At the HSE06@PBE level, wurtzite AlAs(11-20) surface (P6_3mc, no. 186) (18.0-Å-thick slab) shows a computed band gap E_g of 2.2 eV. In experiments on bulk AlAs (F-43m), the band gap is 2.16 eV.

According to HISS, a (100)-oriented film of CdCsAs (~9 Å thick, indexed on the ordered crystal's axes, outermost As replaced by P) has a computed band gap E_g of 1.2 eV.

At the GGA-PBEsol level, AgPt8(10-10) surface (P-31m, no. 162) (8.3-Å-thick slab) shows a computed band gap E_g of 0.0 eV.

At the HISS level, ScO (R-3m) shows a computed band gap E_g of 0.0 eV.